First-principles data

Crystal & Symmetry & System & Functional & Remark & Result & measured \\
\hline
Li6WO6 & R-3 & on the lattice of Li6UO6 & B1WC & - & calculated energy band gap 4.84 eV & - \\
Zn2In2GaGe & P-1 & P-1 order with 33% unlike pairs & HSE06 & doubtful: it includes the strain energy of another functional's geometry & E$_{form}$ 0.11 eV atom⁻¹ & - \\
Zr3MnAl3Si2 & P-62m & - & SevenNet-l3i5 (machine-learned potential) & - & VRH shear modulus G 49.24 GPa; Young's modulus (Voigt–Reuss–Hill average) 130.2 GPa; C11 171.8 GPa; C12 85.27 GPa; C13 103.4 GPa; C33 175.0 GPa & - \\
Ta$_2$Cr & I4/mmm & +1% uniaxial strain along [110], other dimensions held & v2-sregTM & - & density of states within about 0.2 eV of the Fermi energy 1.168 states/eV per atom; mean Fermi speed 3.670 10⁵ m/s & - \\
ordered Cd$_{0.25}$Zn$_{0.75}$S$_{0.5}$Se$_{0.5}$ & Cmm2 & - & HSE06 & - & calculated energy band gap 2.44 eV & - \\
Pb4TiRuO8 & Cmmm & - & MACE-MPA-0 (machine-learned potential) & - & volume per atom 14.4 Å3/atom & - \\
ordered InP$_{0.25}$Sb$_{0.75}$ & R3m & - & PET-OMat-S (machine-learned potential) & - & VRH shear modulus G 19.09 GPa; Young's modulus (Voigt–Reuss–Hill average) 49.41 GPa; C11 69.99 GPa; C12 28.85 GPa; C13 20.11 GPa; C33 81.68 GPa & - \\
ScSeS & P-1 & - & r2SCAN & - & E$_{form}$ -1.73 eV atom⁻¹ & - \\
SrPdFeAs2 & F222 & +2.4% uniaxial strain along [001] & PET-OMat-S (machine-learned potential) & - & volume per atom 20.2 Å3/atom & - \\
Na2Pt3O4 & Immm & - & r2SCAN & - & hole eff. mass (directional harmonic avg.) 0.443 m_0 & - \\
Cd$_2$RhAl$_3$ & R-3m & at 10 GPa & HSE06 & - & volume per atom 15.8 Å3/atom & - \\
Pb$_5$Sn$_2$S$_7$ & Immm & - & LDA & - & calculated energy band gap 0.00 eV & - \\
Mg3Cu2Zn2P4 & P-3m1 & - & AM05 & - & density of states within about 0.4 eV of the Fermi energy 0.065 states/eV per atom & - \\
Mg2CdSn3O6 & Cm & - & vdW-DF2 & - & E$_{form}$ -1.84 eV atom⁻¹ & - \\
Lu$_3$TlC & Pm-3m & - & PBEsol & - & E$_{form}$ -0.55 eV atom⁻¹ & - \\
K2ZrTaO6 & Fm-3m & - & SevenNet-l3i5 (machine-learned potential) & - & bulk modulus 158 GPa & - \\
Ag$_3$TlZrS$_4$ & P-43m & -0.5% biaxial strain in the (001) plane & r2SCAN & - & hole eff. mass (directional harmonic avg.) 0.809 m_0; E$_{strain}$ 0.307 meV per atom; mean in-plane stress (negative in compression) -0.331 GPa & - \\
Rb$_3$SeO$_4$F & I4/mcm & - & HSE06 & - & calculated energy band gap 6.09 eV & - \\
CaPt$_2$ZnGa & P4/nmm & - & r2SCAN & - & bulk modulus 117 GPa & - \\
GePtS$_2$Te$_2$ & P-3m1 & on the lattice of GeSnS2Te2 & rev-vdW-DF2 & - & density of states within about 0.2 eV of the Fermi energy 0.389 states/eV per atom & - \\
Mg2SiTe4 & I-42m & - & SevenNet-l3i5+D3(BJ) (machine-learned potential) & - & VRH shear modulus G 9.39 GPa; Young's modulus (Voigt–Reuss–Hill average) 25.21 GPa; C11 36.43 GPa; C12 15.04 GPa; C13 28.07 GPa; C33 39.92 GPa & - \\
α-uranium trioxide & P-3m1 & - & r2SCAN & - & calculated energy band gap 1.98 eV & UO3 (P-3m1): band gap = 2.26 eV (film, UV-vis spectroscopy) \\
H4SnNBr3 & R3 & - & HSE06 & - & unit-cell edge length a 7.780 angstrom; length of lattice vector c 12.05 angstrom; ρ$_{calc}$ 2.969 g/cm3; average nearest-neighbor distance 1.680 angstrom & - \\
TiPdNi$_4$ & F-43m & - & EAM (force field) & - & volume per atom 12.7 Å3/atom & - \\
Co$_4$Sn & R-3m & - & PET-OMat-S (machine-learned potential) & - & minimum optical phonon frequency ω$_{min}$ at the Γ point (imaginary modes negative) 64.14 cm-1 & - \\
Ag3GaTe4 & I-42m & - & PET-OMat-S (machine-learned potential) & - & E$_{form}$ -0.14 eV atom⁻¹ & - \\
ordered Mg$_{0.4}$Cd$_{0.2}$Zn$_{0.4}$S & I-4m2 & - & PBEsol & - & E$_{form}$ -1.00 eV atom⁻¹ & - \\
Cu$_2$AlBS$_4$ & C2 & - & revTPSS & - & optical transition energy (median) 5.997 eV & - \\
BiSeI (bismuth selenoiodide) & P2$_1$/m & - & HSE06+D3 & - & volume per atom 36.7 Å3/atom & BiSeI (Pnma): volume = 32.34 Å³/atom (293 K, diffraction) \\
AgAu4PdSn2 & Pm & Pm order with 56% unlike pairs & SevenNet-l3i5 (machine-learned potential) & - & relative energy E$_{rel}$ (reference: Pmm2 ordering) 4.401 meV per atom & - \\
CePtSi & I4$_1$md & at 3 GPa & OFR2 & - & volume per atom 19.9 Å3/atom & - \\
ordered Sn$_{0.75}$Si$_{0.75}$Ge$_{0.5}$C & P3m1 & - & r2SCAN & doubtful: it includes the strain energy of another functional's geometry & E$_{form}$ 0.48 eV atom⁻¹ & - \\